Computed values

WC predicts that TiTaCu₂ in Pmmm, orthorhombic (cell parameters taken from TiTaAl₂) has an average DOS within approximately ±0.2 eV of the Fermi level of 1.095 states/eV per atom and an average Fermi velocity of 3.673 10⁵ m/s.
PBE+D4 predicts that B2 MgAg in Pm-3m (at 5 GPa) has an average DOS within approximately ±0.2 eV of the Fermi level of 0.277 states/eV per atom, an average Fermi velocity of 12.98 10⁵ m/s, a Drude plasma energy ħω_p averaged over directions of 8.660 eV and a direction-averaged ρλ of 8.903 10⁻¹⁶ Ω m².
PBEsol gives Nb₂CAs MAX phase in P6₃/mmc, hexagonal an average DOS within approximately ±0.2 eV of the Fermi level of 0.360 states/eV per atom.
r2SCAN gives AgCuTi2 in P3m1 an average DOS within approximately ±0.2 eV of the Fermi level of 0.743 states/eV per atom, an average Fermi velocity of 1.977 10⁵ m/s, a Drude plasma energy ħω_p averaged over directions of 2.014 eV, an in-plane Drude plasma frequency of 2.093 eV, an intraband plasma energy for polarisation parallel to the c axis of 1.846 eV and a direction-averaged ρλ of 26.07 10⁻¹⁶ Ω m².
LDA gives shandite-type Ni3Sn2S2 in R-3m an average DOS within approximately ±0.2 eV of the Fermi level of 0.512 states/eV per atom.
r2SCAN predicts that RuRh in P-3m1, trigonal has an average DOS within approximately ±0.2 eV of the Fermi level of 0.987 states/eV per atom, an average Fermi velocity of 4.671 10⁵ m/s, a Drude plasma energy ħω_p averaged over directions of 7.603 eV, an in-plane Drude plasma frequency of 8.090 eV, an intraband plasma energy for polarisation parallel to the c axis of 6.521 eV and a direction-averaged ρλ of 4.925 10⁻¹⁶ Ω m².
PW91 predicts that WTaC₂ in Pmm2, orthorhombic has an average DOS within approximately ±0.2 eV of the Fermi level of 0.606 states/eV per atom and an average Fermi velocity of 3.683 10⁵ m/s.
optB88-vdW gives rock-salt TiN in Fm-3m (+1.6% uniaxial strain along [111]) an average DOS within approximately ±0.2 eV of the Fermi level of 0.439 states/eV per atom, an average Fermi velocity of 6.750 10⁵ m/s, a Drude plasma energy ħω_p averaged over directions of 7.491 eV, an in-plane Drude plasma frequency of 7.562 eV, an intraband plasma energy for polarisation parallel to the c axis of 7.346 eV and a direction-averaged ρλ of 6.127 10⁻¹⁶ Ω m². As measured, unstrained TiN (Fm-3m) has a plasma energy of 7 eV.
AM05 predicts that beryllium in P6₃/mmc, hexagonal has an average DOS within approximately ±0.2 eV of the Fermi level of 0.068 states/eV per atom.
LDA gives InGaNAs in P3m1 an average DOS within approximately ±0.2 eV of the Fermi level of 0.341 states/eV per atom.
optB86b-vdW predicts that YGa₂ in P6/mmm, hexagonal has an average DOS within approximately ±0.2 eV of the Fermi level of 0.409 states/eV per atom and an average Fermi velocity of 6.386 10⁵ m/s.
vdW-DF-cx predicts that ordered W₀.₅Mo₀.₅N in P3m1, trigonal has an average DOS within approximately ±0.2 eV of the Fermi level of 0.649 states/eV per atom and an average Fermi velocity of 3.687 10⁵ m/s.
PBE+SOC gives CdPt in P-6m2, hexagonal an average DOS within approximately ±0.2 eV of the Fermi level of 0.551 states/eV per atom and an average Fermi velocity of 6.556 10⁵ m/s.
PBE gives platinum an average DOS within approximately ±0.2 eV of the Fermi level of 1.902 states/eV per atom, an average Fermi velocity of 4.104 10⁵ m/s, a Drude plasma energy ħω_p averaged over directions of 8.405 eV and a direction-averaged ρλ of 3.643 10⁻¹⁶ Ω m². Experiment gives it a plasma energy of 5.15 eV (fcc, optical).
r2SCAN gives ordered Ta₀.₅Nb₀.₅N in P-3m1, trigonal an average DOS within approximately ±0.2 eV of the Fermi level of 0.162 states/eV per atom, a Voigt–Reuss–Hill shear modulus of 224.4 GPa, a Young's modulus E in the Hill approximation of 553.6 GPa, a stiffness matrix element C11 of 652.6 GPa, a stiffness matrix element C12 of 229.6 GPa and a stiffness matrix element C13 of 167.9 GPa.
LDA predicts that B2 TiRu in Pm-3m has an average DOS within approximately ±0.2 eV of the Fermi level of 0.265 states/eV per atom, an average Fermi velocity of 7.308 10⁵ m/s, a Drude plasma energy ħω_p averaged over directions of 5.087 eV and a direction-averaged ρλ of 13.84 10⁻¹⁶ Ω m².
SCAN gives rock-salt HfC in Fm-3m an average DOS within approximately ±0.2 eV of the Fermi level of 0.123 states/eV per atom.
PBEsol gives D022 VAl3 in I4/mmm (-0.8% uniaxial strain along [110]) (remark: doubtful) an average DOS within approximately ±0.2 eV of the Fermi level of 0.202 states/eV per atom.
TPSS gives NaCl-type ZrB in Fm-3m (on the lattice of ZrC) an average DOS within approximately ±0.2 eV of the Fermi level of 0.522 states/eV per atom and an average Fermi velocity of 6.896 10⁵ m/s.
PBEsol gives TiWMoNi in F-43m an average DOS within approximately ±0.2 eV of the Fermi level of 1.249 states/eV per atom, an average Fermi velocity of 2.647 10⁵ m/s, a Voigt–Reuss–Hill shear modulus of 75.70 GPa, a Young's modulus E in the Hill approximation of 204.8 GPa, a stiffness matrix element C11 of 299.0 GPa and a stiffness matrix element C12 of 198.8 GPa.
PBEsol+SOC predicts that Os in P63/mmc (+0.8% biaxial strain in the (0001) plane) has an average DOS within approximately ±0.2 eV of the Fermi level of 0.614 states/eV per atom and an average Fermi velocity of 7.445 10⁵ m/s.
PBE+D3(BJ) gives bcc potassium (under an applied pressure of 3 GPa) an average DOS within approximately ±0.2 eV of the Fermi level of 0.681 states/eV per atom, an average Fermi velocity of 7.878 10⁵ m/s, a Drude plasma energy ħω_p averaged over directions of 4.763 eV and a direction-averaged ρλ of 16.87 10⁻¹⁶ Ω m². When K (Im-3m) at ambient pressure is measured, the plasma energy is 3.94 eV (from optical plasma edge, core polarisation neglected).
PBE+SOC predicts that LuAuGe in P6₃mc, hexagonal (remark: doubtful) has an average DOS within approximately ±0.2 eV of the Fermi level of 0.135 states/eV per atom.
PBE+rVV10L gives Ni3InN in Pm-3m (on the lattice of Ni3CdN) an average DOS within approximately ±0.2 eV of the Fermi level of 0.370 states/eV per atom and a maximum local spin moment of 0.000 μB.
r2SCAN predicts that rock-salt lanthanum monosulfide in Fm-3m, cubic ((001) in-plane biaxial strain of +3%, no out-of-plane cell relaxation) has an average DOS within approximately ±0.2 eV of the Fermi level of 0.609 states/eV per atom, an average Fermi velocity of 6.630 10⁵ m/s, a Drude plasma energy ħω_p averaged over directions of 5.510 eV, an in-plane Drude plasma frequency of 5.404 eV, an intraband plasma energy for polarisation parallel to the c axis of 5.715 eV and a direction-averaged ρλ of 11.93 10⁻¹⁶ Ω m².
r2SCAN predicts that Ge3C in P-4m2 has an average DOS within approximately ±0.2 eV of the Fermi level of 0.058 states/eV per atom.
revPBE gives AgMo₃ in P4/mmm, tetragonal an average DOS within approximately ±0.2 eV of the Fermi level of 0.927 states/eV per atom and an average Fermi velocity of 3.540 10⁵ m/s.
PBEsol predicts that cubic magnesium stannide (ε_biax = +2% in the (001) plane) has an average DOS within approximately ±0.2 eV of the Fermi level of 0.096 states/eV per atom, an E(ε) − E(0) of 4.918 meV atom⁻¹ and a mean biaxial stress (tension positive) of 1.495 GPa.
PBEsol+SOC gives ZrTaAl₂ in P4/mmm, tetragonal an average DOS within approximately ±0.2 eV of the Fermi level of 0.551 states/eV per atom.
PBEsol predicts that body-centered cubic tantalum (ε_biax = -1.5% in the (001) plane) has an average DOS within approximately ±0.2 eV of the Fermi level of 1.292 states/eV per atom, an average Fermi velocity of 6.152 10⁵ m/s, a Drude plasma energy ħω_p averaged over directions of 9.184 eV, an in-plane Drude plasma frequency of 9.300 eV, an intraband plasma energy for polarisation parallel to the c axis of 8.950 eV and a direction-averaged ρλ of 4.092 10⁻¹⁶ Ω m². In the lab, unstrained Ta (Im-3m) shows a plasma energy of 6.2 eV and a plasma energy of 7.2 eV (295 K, Drude fit).
PBEsol predicts that alpha-gallium (uniaxial strain ε = -1% along [100]) has an average DOS within approximately ±0.2 eV of the Fermi level of 0.205 states/eV per atom, an average Fermi velocity of 7.937 10⁵ m/s, a Drude plasma energy ħω_p averaged over directions of 6.083 eV and a direction-averaged ρλ of 16.57 10⁻¹⁶ Ω m².
LDA gives NiSi in Pnma (on the lattice of PtSi) an average DOS within approximately ±0.2 eV of the Fermi level of 0.328 states/eV per atom.